DFT results

We ran MACE-MPA-0 (machine-learned potential) on Mg4HfTiO8 (space group C2/m) (remark: without LO-TO splitting) and found that its top optical phonon is 672 cm-1.
We ran PBE+D3(BJ) on Sb2S3 (space group C2/m, monoclinic) (remark: without LO-TO splitting) and found that its top optical phonon is 316 cm-1.
When ZnMg2O3 (space group P-3m1, trigonal) is calculated with GGA-PBEsol (remark: without LO-TO splitting), the top optical phonon is 615 cm-1.
When VS2 (space group P-3m1, trigonal) is calculated with PBE+D3(BJ) (remark: without LO-TO splitting), the top optical phonon is 447 cm-1. In experiments on it, the highest zone-centre phonon is 390 cm⁻¹ (powder, 5 K, far-infrared absorption in a CsI pellet).
We ran DFT-LDA on B2 CsCl (remark: without LO-TO splitting) and found that its top optical phonon is 118 cm-1. Experimentally, CsCl (Pm-3m) has a highest zone-centre phonon of 101 cm⁻¹ (film, far-infrared transmission).
When Mg2SnTiO6 (space group Pmm2) is calculated with GGA-PBEsol (remark: without LO-TO splitting), the top optical phonon is 816 cm-1.
When B2 RuAl (space group Pm-3m) (+2.4% biaxial strain in the (001) plane) is calculated with GGA-PBEsol (remark: without LO-TO splitting), the top optical phonon is 308 cm-1.
We ran SevenNet-l3i5 (machine-learned potential) on BiCa6Na2SbO12 (space group R-3, rhombohedral) (remark: without LO-TO splitting) and found that its top optical phonon is 623 cm-1.
We ran GGA-PBE on a two-dimensional crystal of PbI2 (-1% in-plane biaxial strain) (remark: without LO-TO splitting) and found that its top optical phonon is 118 cm-1.
We ran r²SCAN on AlN (space group F-43m) (+1% uniaxial strain along [001]) (remark: without LO-TO splitting) and found that its top optical phonon is 664 cm-1. Experiment gives AlN (F-43m) a highest zone-centre phonon of 646 cm⁻¹ (film, infrared spectroscopic ellipsometry).
When 3R-MoS2 (space group R3m, rhombohedral) (+3.6% strain along the [11-20] axis, no transverse cell relaxation) is calculated with PBE+D3(BJ) (remark: without LO-TO splitting), the top optical phonon is 454 cm-1. In the lab, unstrained MoS2 (P63/mmc) shows a highest zone-centre phonon of 470 cm⁻¹ (300 K, infrared reflectivity).
We ran GGA-PBE on SnF2 (space group P41212) (-1% biaxial strain in the (110) plane) (remark: without LO-TO splitting) and found that its top optical phonon is 412 cm-1.
When WMoS4 (space group P-6m2) (-1% biaxial strain in the (0001) plane) is calculated with GFN1-xTB (tight binding) (remark: doubtful: it relaxed to a cell whose proportions differ from the given one's by over 8%; without LO-TO splitting), the top optical phonon is 451 cm-1.
We ran PET-OMat-S (machine-learned potential) on AgI (space group Fm-3m, cubic) (remark: without LO-TO splitting) and found that its top optical phonon is 52 cm-1. In experiments on AgI (P63mc), the highest zone-centre phonon is 112 cm⁻¹ (nanostructure, Raman scattering).
We ran rVV10 on a sheet of GeSb2Se2Te2 (-1.5% uniaxial strain along a shortest lattice vector) (remark: without LO-TO splitting) and found that its top optical phonon is 189 cm-1.
When RuMo (space group P-6m2, hexagonal) (+1.6% equibiaxial strain in (0001), other strain components zero) is calculated with PET-MAD-S 1.6 (machine-learned potential) (remark: without LO-TO splitting), the top optical phonon is 131 cm-1.
When WZ InP ([0001] axis strained uniaxially by +1%) is calculated with r²SCAN (remark: without LO-TO splitting), the top optical phonon is 327 cm-1. Experiment gives unstrained InP (zincblende, F-43m) a highest zone-centre phonon of 308.2 cm⁻¹ (4.2 K, quoted from earlier work).
We ran Tersoff (force field) on GeSi11 (space group Pmm2, orthorhombic) ([010] axis strained uniaxially by +1%) (remark: without LO-TO splitting) and found that its top optical phonon is 530 cm-1.
When ordered MoS1.5Se0.5 (space group P3m1, trigonal) (strained +1.2% in shear between [11-20] and [0001]) is calculated with PBE+D3(BJ) (remark: without LO-TO splitting), the top optical phonon is 462 cm-1.
When rutile RuO2 is calculated with GGA-PBE (remark: without LO-TO splitting), the top optical phonon is 680 cm-1. In experiments on RuO2 (P42/mnm), the highest zone-centre phonon is 716 cm⁻¹ (rutile, single crystal, B2g, highest of Raman-active modes only, Raman scattering).
When LiMn (space group Pm-3m, cubic) is calculated with GGA-PBEsol (remark: not the ground state; without LO-TO splitting), the top optical phonon is 411 cm-1.
We ran PET-OMAD-S (machine-learned potential) on GeSi3 (space group P-4m2) (+1.2% biaxial strain in the (100) plane) (remark: without LO-TO splitting) and found that its top optical phonon is 476 cm-1. Experimentally, Si0.75Ge0.25 (diamond-type random alloy, Fd-3m) has a highest zone-centre phonon of 502 cm⁻¹ (film, 300 K, Raman scattering).
When AlGa2PSb2 (space group P3m1, trigonal) is calculated with PET-OMat-S (machine-learned potential) (remark: without LO-TO splitting), the top optical phonon is 406 cm-1.
When α-alane (AlH3) (-2.4% biaxial strain parallel to (0001)) is calculated with GGA-PBEsol (remark: without LO-TO splitting), the top optical phonon is 1934 cm-1.